{"formula": "ordered Sn0.75Si0.25O2", "sg": "C222", "xc": "SevenNet-l3i5+D3(BJ) (machine-learned potential)", "volume [Å³ per atom]": 12.5}
{"formula": "V2CoIrSi2", "sg": "P-4m2", "case": "+2% [110] uniaxial strain", "xc": "PET-MAD-S 1.6 (machine-learned potential)", "volume [Å³ per atom]": 14.5}
{"formula": "GdNbO4", "sg": "C2/c", "case": "-2% uniaxial strain along [010]", "xc": "r2SCAN", "volume [Å³ per atom]": 12.6}
{"formula": "ordered Sn0.75Ge0.25Se", "sg": "P2/c", "xc": "MACE-MPA-0 (machine-learned potential)", "volume [Å³ per atom]": 26.4}
{"formula": "ReSTe", "sg": "F-43m", "experiment": "volume 21.19 Å³/atom (diffraction)", "xc": "HSE06", "volume [Å³ per atom]": 21.3}
{"formula": "Al3Mo2Cu", "sg": "P4/mmm", "case": "biaxial ε∥ = -2%, (001) plane", "xc": "PBEsol", "volume [Å³ per atom]": 14.3}
{"formula": "Cs2AgIrCl6", "sg": "Fm-3m", "xc": "SevenNet-l3i5 (machine-learned potential)", "volume [Å³ per atom]": 27.8}
{"formula": "CaTe", "sg": "Pm-3m", "case": "at 0.5 GPa", "experiment": "CaTe (Fm-3m) at ambient pressure: volume 31.93 Å³/atom (diffraction)", "xc": "r2SCAN50", "volume [Å³ per atom]": 29.6}
{"formula": "C5H4N2O2", "sg": "P21/m", "experiment": "volume 10.17 Å³/atom (293 K, diffraction)", "xc": "HSE06+D3(BJ)", "volume [Å³ per atom]": 9.9}
{"formula": "Pb3HgTe4", "sg": "P4/mmm", "case": "under an applied pressure of 4 GPa", "xc": "SCAN", "volume [Å³ per atom]": 30.2}
{"formula": "La3Mg4Lu", "sg": "P4/mmm", "case": "biaxial ε∥ = +1.5%, (001) plane", "xc": "r2SCAN", "volume [Å³ per atom]": 30.2}
{"formula": "Pb4BiSbBr2", "sg": "P2/m", "xc": "PBEsol", "volume [Å³ per atom]": 32.9}